Within revPBE, Ni2CuAl2 (space group I4/mmm) is found to have a calculated VBM–CBM gap of 0.00 eV.
Mo2Pt4NiSi5 (space group Pm) (+2% uniaxial strain along [001], other dimensions held) was studied in GGA-PBEsol, where its calculated VBM–CBM gap equals 0.00 eV.
Within GW (G0W0 from PBE), W2Se3S (space group Cm) (+2.4% (001) biaxial strain, out-of-plane dimension fixed) is found to have a calculated VBM–CBM gap of 1.15 eV.
Within r²SCAN, HfSiC2 (space group P6_3mc) (+1.6% (0001) biaxial strain, out-of-plane dimension fixed) is found to have a calculated VBM–CBM gap of 1.48 eV.
LiCS2 (space group P21/c) was studied in GGA-PBEsol, where its formation energy per atom equals -0.30 eV/atom.
Within r²SCAN, InGa2As3 (space group P3m1) is found to have a lowest Γ-point phonon frequency excluding acoustic modes (imaginary reported as negative) of 47.81 cm⁻¹.
Within PET-MAD-S 1.6 (machine-learned potential), Li2PbGeSe4 (space group I-4) (remark: without LO-TO splitting) is found to have a top zone-centre optical mode of 328 cm⁻¹.
antiperovskite Mn3ZnC (FM ordering) was studied in GGA-PBE, where its DOS within ~0.4 eV of E_F equals 0.761 states/eV per atom, its electron spin polarization in an energy window around E_F equals -33.05 % and its highest spin moment of any atom equals 2.336 μB. When Mn3ZnC (cubic, Pm-3m) is measured, the ordered moment is 1.6 μB (for Mn, ferromagnetic cubic phase, between 233 K and 380 K).
Within GGA-PBE, Sn2ZrSiO6 (space group Amm2) (using the Ge2ZrSiO6 cell parameters) is found to have a hole eff. mass (directional harmonic avg.) of 0.473 mₑ.
Within PBEsol+SOC, cubic zirconium nitride is found to have a DOS within ~0.2 eV of E_F of 0.329 states/eV per atom and an avg. Fermi velocity v_F of 10.25 10⁵ m/s.
HZO (HfZrO4) (space group Pc) (at p = 16 GPa) was studied in GW (G0W0 from PBE), where its calculated VBM–CBM gap equals 5.96 eV.
Within GGA-PBEsol, a nanosheet of YInSe2Cl2 is found to have an electron band mass of 0.50 mₑ.
Within SCAN, Y2Sc2InN5 (space group R3m) (uniaxial strain ∥ [0001]: -2.25%) is found to have a calculated E_g^dir of 1.685 eV.
HfSnTe4 (space group I-4) (+2.4% (001) biaxial strain, out-of-plane dimension fixed) was studied in GGA-PBEsol (remark: doubtful: the gap is so narrow that the bands may be inverted), where its hole eff. mass (directional harmonic avg.) equals 0.584 mₑ.
rhombohedral Bi2Se3 (space group R-3m) was studied in PET-OMat-S+D3(BJ) (machine-learned potential), where its average volume per atom equals 28.3 Å³ per atom. In the lab, it shows a volume of 28.38 Å³/atom (diffraction).
Within GFN1-xTB (tight binding), ZrSi5N8 (space group I-4) (remark: without LO-TO splitting) is found to have a top zone-centre optical mode of 839 cm⁻¹.